Nb4Mo3Ni2 (P-3m1), -2.25% strain along the [1-100] axis, no transverse cell relaxation | GGA-PBEsol | N(E) within ~0.2 eV of E_F: 1.053 states/eV per atom | total energy per atom referenced to zero strain: 7.884 meV atom⁻¹ | uniaxial tensile stress (negative in compression): -7.727 GPa
SrPbHf2O6 (P4/mmm) | PBE0@PBE | calculated minimum direct energy gap: 5.414 eV
Al7NP6 (I-4m2) | PET-MAD-S 1.6+D3(BJ) (machine-learned potential) (remark: without LO-TO splitting) | highest-frequency Γ mode without LO–TO splitting: 572 cm^-1
TaCo3 (P63/mmc) | GGA-PBEsol | mean atomic volume: 12 Å³ per atom; vs measured: TaCo3 (Pm-3m): volume = 12.36 Å³/atom (diffraction)
ordered LiAl0.5Ga0.5Te2 (Pc) | r²SCAN | formation energy from the elements: -0.8 eV/atom
Sc3RuCoAl3Ga (P-6) | r²SCAN | mean atomic volume: 17 Å³ per atom
FePtNi3 (Cmcm) | EAM (force field) (remark: without LO-TO splitting) | highest-frequency Γ mode without LO–TO splitting: 297 cm^-1
Zn2HgN6F6 (C2/m) | r2SCAN+rVV10 | mean atomic volume: 14 Å³ per atom
Sc3Au2Cu (P-3m1) | HSE | N(E) within ~0.4 eV of E_F: 0.520 states/eV per atom
CsIF6 (R-3m) | PET-MAD-S 1.6 (machine-learned potential) | mean atomic volume: 20 Å³ per atom
V10Os (C2/m) | r²SCAN | mean atomic volume: 13 Å³ per atom
ordered Mg0.75Hg0.25Te0.25Se0.75 (Imm2) | SCAN | calculated band gap: 0.9 eV